Calculations on Mn6IrNiN2 (space group P4/mmm) (P = 10 GPa) with MACE-MPA-0 (machine-learned potential) yield a volume of 10.2 Å³ per atom.

Calculations on MoSnSi (space group P3212) ((0001) plane strained biaxially by -3%) with DFT-PBEsol yield a volume of 15.6 Å³ per atom.

In experiments on unstrained CdTe (F-43m), the volume is 34.01 Å³/atom (diffraction). Calculations on zinc-blende CdTe ((111) plane strained biaxially by +1%) with DFT-r2SCAN yield a volume of 35.7 Å³ per atom.

Calculations on ScInAl2O6 (space group P-3m1) (uniaxial strain ε = -1% along [11-20]) with DFT-PBEsol yield a volume of 10.6 Å³ per atom.

With PET-MAD-S 1.6 (machine-learned potential), we obtain for ordered Ga0.5Al0.5N (space group P3m1) ((10-10) plane strained biaxially by -2.4%) a volume of 10.5 Å³ per atom.

With DFT-PBE, we obtain for Fe2Co2PtNi (space group P4mm) a volume of 12.1 Å³ per atom.

Calculations on Y2CH2 (space group I-4m2) with vdW-DF-cx yield a volume of 21.2 Å³ per atom.

Calculations on InGaPSb (space group Cm) with r²SCAN+rVV10 yield a volume of 26.9 Å³ per atom.